Calculated properties

IrFe14V in Cmmm, No. 65 by r2SCAN (remark: doubtful) -> D(E) averaged from about 0.4 eV below to about 0.4 eV above EF 0.585 states/eV per atom, spin polarization near the Fermi level -38.94 %, largest local spin magnetic moment μ_spin 2.795 Bohr magnetons
indium niobate in I41/a, No. 88 by r2SCAN -> volume per atom 11.5 Å³ per atom; vs experiment: InNbO4 (P2/c): volume 11.96 Å³/atom (diffraction)
NiCo2B in I-4, No. 82 by r2SCAN -> magnetization M 0.84 Bohr magnetons per atom
AuPd2Si4 in R-3m, No. 166 by r2SCAN -> volume per atom 16.4 Å³ per atom
MoTa3 in Immm, No. 71, (010) surface plane, 9.2 Å film by HSE06 -> WF 4.86 eV
CdClI, Br substituting for Cl in a sheet, 1 in 12 by HISS -> theoretical maximum bandgap in the neighbourhood of the Fermi energy 4.398 eV, theoretical energy gap between occupied and unoccupied states 4.398 eV
Ag5Pt7 in Cm, No. 8 by PBEsol -> D(E) averaged from about 0.4 eV below to about 0.4 eV above EF 0.852 states/eV per atom
RhAs2 in P21/c, (001) surface, 8.4 Å film by MS2 -> WF 4.91 eV
TaSnS4 in P21/m, sheet, 2 layers by r2SCAN+D3(BJ) -> D(E) averaged from about 0.2 eV below to about 0.2 eV above EF 0.222 states/eV per atom
A15 PtV3 in Pm-3n, No. 223, Sn(Pt), 1 in 8 by PBEsol -> D(E) averaged from about 0.4 eV below to about 0.4 eV above EF 1.157 states/eV per atom
ordered Ga0.6Al0.4As0.4Sb0.6 in I-4m2, No. 119, (100) surface plane, 8.4 Å film by HSE06 (remark: doubtful: the cells may differ in a second way, such as a distortion that only some of them made, so their differences needn't come from the stated change) -> electron affinity 3.82 eV
In3Ga4P3As4 in R3m, neutral In vacancy (next to 4 P), 42-atom cell by r2SCAN (remark: doubtful) -> theoretical maximum bandgap in the neighbourhood of the Fermi energy 0.208 eV